Computed values

HSEsol gives CdI2-type VCl2 (P-3m1) (remark: not the ground state) a net moment of 1.00 μB per atom.
GGA-PBEsol predicts that Cd1 H6 Pt1 (R-3) (at p = 3 GPa) has a change in volume of -7.017 %.
PBE+D3(BJ) gives a sheet of Sb2Te3 (-0.5% biaxial strain in its plane) an energy relative to the unstrained cell of 0.423 meV/atom and a mean in-plane stress, positive in tension of -0.407 N/m.
GGA-PBEsol gives Cr1 Mo1 O6 (P4/mbm) an energy of formation of -1.63 eV per atom.
SevenNet-l3i5 (machine-learned potential) gives Fe2 O6 Pb1 Ti1 (R3) a lowest optical phonon at the zone centre (negative if imaginary) of 79.52 cm⁻¹.
r²SCAN gives halite (NaCl) a volume of 22.0 Å³ per atom. As measured, it has a volume of 21.99 Å³/atom (293 K, diffraction).
LAK predicts that rock-salt TaC has a volume of 11.3 Å³ per atom. When it is measured, the volume is 11.04 Å³/atom (diffraction).
GGA-PBE predicts that ordered PbSnSe0.5S0.5Te (Pm) ((001) biaxial strain, ε_∥ = +1%, ε_⊥ = 0) (remark: doubtful) has a mean electron mass of 0.18 electron masses.
GGA-PBEsol gives ordered AlP0.5As0.5 (R3m) (biaxially strained by -1.2% in the (0001) plane) a lowest optical phonon at the zone centre (negative if imaginary) of 83.83 cm⁻¹ and a mean electronic relative permittivity of 8.864.
SevenNet-l3i5 (machine-learned potential) gives ordered ZnS0.5Se0.5 (P3m1) a volume of 22.0 Å³ per atom.
GGA-PBE predicts that Nb1 S4 Ti1 (Cmmm) has a density of states within about 0.2 eV of the Fermi level of 0.486 states/eV per atom.
GGA-PBE predicts that Ba3SrZr2O8 (Amm2) (+1.5% uniaxial strain along [001]) has a volume of 17.3 Å³ per atom.
GGA-PBEsol predicts that zinc-blende LiI (F-43m) has a static permittivity of 5.0. In the lab, LiI (Fm-3m) shows a static permittivity of 16.85.
r²SCAN predicts that Pb1 Sn4 Te5 (I4/mmm) has a calculated smallest direct gap of 0.304 eV.
MACE-MPA-0 (machine-learned potential) gives O6 Sn1 Sr1 Ti2 (P4/mmm) a volume of 12.3 Å³ per atom.
GFN1-xTB (tight binding) gives Mo1 S1 Se1 (P-6m2) (-0.5% axial strain in the [11-20] direction) a volume of 18.9 Å³ per atom.
r²SCAN+D3(BJ) gives WMo3Se8 (P-6m2) (+1.5% shear strain between [0001] and [11-20]) (remark: without LO-TO splitting) a top optical phonon of 357 cm⁻¹.
GGA-PBE predicts that Hf1 O8 Sn3 (Pm) (-1.6% axial strain in the [100] direction) has an energy relative to the unstrained cell of 0.150 meV/atom and a uniaxial stress, positive in tension of -0.098 GPa.
r²SCAN gives Ag2 Mg1 (Fd-3m) (in the MgCu2 lattice) a lowest optical phonon at the zone centre (negative if imaginary) of -103.2 cm⁻¹.
GGA-PBEsol predicts that PbSn5C6 (P3m1) has an energy of formation of 0.86 eV per atom.
r²SCAN predicts that CuO (P63/mmc) (at 2.5 GPa) (remark: doubtful) has a density of states within about 0.4 eV of the Fermi level of 0.850 states/eV per atom.
GGA-PBEsol gives Pb6 S1 Se2 Te3 (C2/m) (biaxially strained by +2.4% in the (001) plane) a lattice constant a of 7.826 Å, a lattice constant b of 13.55 Å, a lattice constant c of 7.476 Å, a density of 8.116 g/cm³, a mean distance to the nearest neighbour of 3.077 Å and a shortest distance from Se to its first shell of neighbours of 3.082 Å.
LAK gives fluorite-type SnO2 a volume of 11.1 Å³ per atom. When SnO2 (P42/mnm) is measured, the volume is 11.91 Å³/atom (diffraction).
WC predicts that Os (P63/mmc) has a density of states within about 0.2 eV of the Fermi level of 0.583 states/eV per atom and a mean Fermi velocity of 7.882 10⁵ m/s.